When Sr3SiO in Imma is calculated with N12-SX, the calculated minimum direct band gap is 0.520 eV. As measured, Sr3SiO (Pnma) has a band gap of 0.84 eV (powder, diffuse reflectance).

We ran r2SCANh on RbScSe2 in R-3m, No. 166 and found that its calculated minimum direct band gap is 3.082 eV.

We ran HSE06 on NaSr2AsO in P4/mmm, No. 123 and found that its calculated minimum direct band gap is 1.195 eV.

When Ca4MgSe5 in R-3m, No. 166 is calculated with DD-RSH-CAM+SOC, the calculated minimum direct band gap is 4.141 eV.

When MgZnO2 in Cmmm (+1.5% biaxial strain in the (001) plane, other dimensions held) is calculated with r2SCAN0, the calculated minimum direct band gap is 4.739 eV. Experiment gives MgZnO2 (alloy, P63mc) a band gap of 4.5 eV (film).

When Sr3Sc2Cu2O5S2 in I4/mmm, No. 139 is calculated with DD-PBE0, the calculated minimum direct band gap is 3.315 eV. Measurements on it find a band gap of 3.14 eV (undoped).

We ran GW (G0W0 from HSE06) on ordered ZnS0.5Te0.5 in P3m1, No. 156 (uniaxial strain ∥ [11-20]: +2%) and found that its calculated minimum direct band gap is 1.691 eV.

We ran HSE06 on Bi2O2Se in I4/mmm, No. 139 (uniaxial strain ∥ [100]: +1%) and found that its calculated minimum direct band gap is 1.992 eV.

We ran HSE06 on Bi2Ti4O11 in C2/m, No. 12 (+2% biaxial strain in (001), no Poisson relaxation) and found that its calculated minimum direct band gap is 3.956 eV, its strain energy is 10.74 meV per atom and its average in-plane normal stress (+ tensile, − compressive) is 6.742 GPa.

We ran BEEF-vdW on ZnAlAsSe in R3m, No. 160 (biaxial ε_∥ = -1%, (0001) plane) and found that its calculated minimum direct band gap is 1.337 eV.

When KLiMgSe2 in I-4m2, No. 119 is calculated with QSGW, the calculated minimum direct band gap is 4.844 eV.

We ran MVS on In2GaAlSe4 in C2 (+3% biaxial strain in the (001) plane) and found that its calculated minimum direct band gap is 1.948 eV.

When Fr2Li3I2Br3 in C2/m, No. 12 is calculated with HSE06, the calculated minimum direct band gap is 4.992 eV.

We ran r2SCAN+D3(BJ) on AlB2P3 in P3m1 and found that its calculated minimum direct band gap is 1.774 eV.

We ran GW (G0W0 from HSE06) on KLi2P in R-3m, No. 166 and found that its calculated minimum direct band gap is 1.957 eV.

We ran QSGW on Sc2AlN3 in I4/mmm and found that its calculated minimum direct band gap is 1.972 eV.